[r2SCAN meta-GGA] LiGaSSe (I2₁2₁2₁, orthorhombic): cell volume per atom = 21.6 Å³ per atom
[SevenNet-0 (machine-learned potential)] Ga₅P₄Bi (R3m, rhombohedral): cell volume per atom = 22.7 Å³ per atom
[PET-MAD-S 1.6 (machine-learned potential)] BAl₂N₃ (Cc, monoclinic), biaxially strained by -2% in the (100) plane: cell volume per atom = 8.4 Å³ per atom
[DFT (PBEsol)] CuSn (P2₁/m, monoclinic): cell volume per atom = 17.8 Å³ per atom [measured: CuSn (P63/mmc): volume 19.33 Å³/atom (diffraction)]
[r2SCAN meta-GGA] Ta3W2 (R-3m): cell volume per atom = 17.1 Å³ per atom
[r2SCAN-L] SrAuSi (P63/mmc): cell volume per atom = 24.7 Å³ per atom
[HSE06 hybrid DFT] MgHgSe2 (Pmn21): cell volume per atom = 25.7 Å³ per atom
[r2SCAN meta-GGA] L12 PtAu₃ (Pm-3m, cubic): cell volume per atom = 16.9 Å³ per atom
[r2SCAN+D3(BJ)] LuHAt2 (P63/mmc): cell volume per atom = 27.3 Å³ per atom
[r2SCAN meta-GGA] ZnCd₃O₄ (Pmmm, orthorhombic): cell volume per atom = 12.2 Å³ per atom
[MS-B86bl] ilmenite-type zinc metatitanate (R-3, rhombohedral), +2.25% [0001] uniaxial strain: cell volume per atom = 10.8 Å³ per atom
[r2SCAN meta-GGA] Mg₂SnO₄ (magnesium orthostannate) (Pbam, orthorhombic): cell volume per atom = 11.1 Å³ per atom